| compound | symmetry | method | atomic volume [Å³ per atom] | experiment |
|---|---|---|---|---|
| triclinic LiGeI3 | P1 | r2SCAN+rVV10 | 32.7 | - |
| hexagonal In5Sb | P6/mmm | r2SCAN+rVV10 | 26.6 | - |
| Sr3Al2Ge4 | C2/m | r²SCAN | 24.6 | - |
| orthorhombic Li2SiF6 | Immm | r2SCAN+rVV10 | 12.8 | - |
| trigonal Y2SiBr2 | P-3m1 | r2SCAN+rVV10 | 28.6 | - |
| demicheleite-(Cl) (BiSCl) | Pnma | rev-vdW-DF2 | 25.8 | volume 25.79 Å³/atom (diffraction) |
| orthorhombic GaAlSe3 | Cmc21 | HSE06+D3 | 21.8 | - |
| monoclinic PbGeCl2F2 | Cm | r²SCAN | 20.5 | - |
| RaBaNb2O7 | Cmc21 | r²SCAN | 15.3 | - |
| tetragonal Ti2MoB2 | P4/mbm | r²SCAN | 11.4 | - |
| orthorhombic KBF4 | Cmcm | r2SCAN+rVV10 | 15.1 | KBF4 (Pnma): volume 13.97 Å³/atom (diffraction) |
| orthorhombic HfAlGe | Cmcm | r²SCAN | 17.7 | - |
| V2Al | I4/mmm | r²SCAN | 14.1 | - |
| monoclinic NbO2(ClO2) | P21 | r2SCAN+rVV10 | 14.4 | - |
| hexagonal LuPdZn | P-62m | r²SCAN | 18.5 | - |
| Li2InAl | F-43m | r²SCAN | 17.7 | - |
| K2Zn2BiP | Pmm2 | r2SCAN+rVV10 | 28.3 | - |
| monoclinic Tl2Ba3I8 | C2 | r2SCAN+rVV10 | 43.0 | - |
| hexagonal Li2Be3Si | P63/mmc | r²SCAN | 11.1 | - |
| tetragonal Rh2MoO6 | P42/mnm | r2SCAN+U | 10.7 | volume 10.68 Å³/atom (diffraction) |
| orthorhombic Ca4PtN3 | Amm2 | r2SCAN+rVV10 | 19.6 | - |
| tetragonal PrCu2Si2 | I4/mmm | r²SCAN | 16.6 | - |
| monoclinic NaAsS2 | P21/c | r2SCAN+rVV10 | 22.9 | volume 23.00 Å³/atom (diffraction) |
| monoclinic ZnIn2SnN4 | Pc | r²SCAN | 14.5 | - |